Compound & Space group & Case & Theory & Result & experiment \\
\hline
SnTe & I4/m & - & r2SCAN+rVV10 & bulk modulus 27 GPa & SnTe (Fm-3m): bulk modulus = 37.8 GPa (isotropic average of measured elastic constants) \\
hexagonal Nd$_2$O$_3$ & - & (10$\bar{1}$1) surface plane & r2SCAN meta-GGA & surface energy 1.22 J/m2 & - \\
rhombohedral GeOsRe$_3$V$_3$ & No. 166 & (10$\bar{1}$0) surface plane & r2SCAN meta-GGA & surface energy 3.12 J/m2 & - \\
rhombohedral CuNO$_3$ & No. 167 & - & r2SCAN+U+rVV10 & bulk modulus 73 GPa & - \\
monoclinic O$_6$Ti$_5$ & No. 8 & - & r2SCAN+U & density 4.75 g/cm³; energy above competing phases 42 meV/atom & TiO1.20 (alloy, cubic, Fm-3m): density = 4.803 g/cm³ (298 K, macroscopic density, quenched from 1000 C, vacancy-containing) \\
RaCaSiO4 & Pnma & - & an estimate of Ce³⁺'s light (PBEsol ΔSCF and a learned potential's force constants, scaled to measurement) & estimated energy of Ce³⁺'s 5d-4f emission 2.93 eV & - \\
cubic MgNaSb & No. 216 & - & r2SCAN+rVV10 & volume 27.5 Å³/atom & MgNaSb (P4/nmm): volume = 27.57 Å³/atom (diffraction) \\
rhombohedral F$_2$HLi & No. 166 & (11$\bar{2}$0) surface plane & r2SCAN meta-GGA & surface energy 0.37 J/m2 & - \\